Calculated properties

compound, space group, theory, bulk modulus K [GPa], observed
LaAg3O6, C2/m, r²SCAN, 94, -
Y2AsN3, Cm, r²SCAN, 120, -
Li2BaS2, I4/mmm, r²SCAN+rVV10, 49, -
Be19CrO20, P42/mmc, r²SCAN+U, 221, -
2H-LiNbS2, P63/mmc, r²SCAN, 87, -
CoPd2, Immm, r²SCAN, 174, -
AlN, F-43m, r²SCAN, 210, "AlN (wurtzite, P63mc): bulk modulus = 202 GPa"
TlBaLaSc2Se2S4, Cmmm, r²SCAN, 50, -
beta-domeykite (copper(I) arsenide), P63cm, r²SCAN, 118, -
Pb2MoO4, P-4, r²SCAN, 57, -
Zn(OH)2·H2O, R3, r²SCAN, 24, -
CsRbCdSnTe4, Fdd2, r²SCAN+rVV10, 14, -
Nb2O3F3, R-3m, r²SCAN+rVV10, 91, -
NaHTe, P21/m, r²SCAN+rVV10, 17, -
GdFeNiCu, R3m, r²SCAN, 108, -
Hf2Te3, R3m, r²SCAN+rVV10, 34, -
scandium orthoaluminate perovskite, -, r²SCAN, 229, bulk modulus = 218 GPa (isothermal equation of state from diffraction to 5.2 GPa)
PrNiZnAl3, P-6m2, r²SCAN, 102, -
Ca6FeN5, C2, r²SCAN, 71, -
GeSeS, I212121, r²SCAN+rVV10, 25, -
Cs2PdSe16, P-4b2, r²SCAN+rVV10, 20, -
Cu2AlRhO4, P-3m1, r²SCAN+U, 178, -
Co3SnGe2, P6/mmm, r²SCAN, 168, -
Cd6InSb4I3, Fm-3m, r²SCAN+rVV10, 15, -
scandium monocarbide (ScC), Immm, GGA-PBEsol, 136, -
ordered Sc0.1Al0.9N, P3m1, r²SCAN, 203, -
LiBe3B4N, P-6m2, r²SCAN, 148, -
TmFe6Al6, Immm, r²SCAN, 121, -
BiSbTe3, C2/m, r²SCAN+rVV10, 25, -
NaAgZn4Sc2O8, P63/mmc, r²SCAN, 134, -
Cs5SnP3, Pnma, r²SCAN, 13, -
RuTa2O6, P42/mnm, r²SCAN, 237, -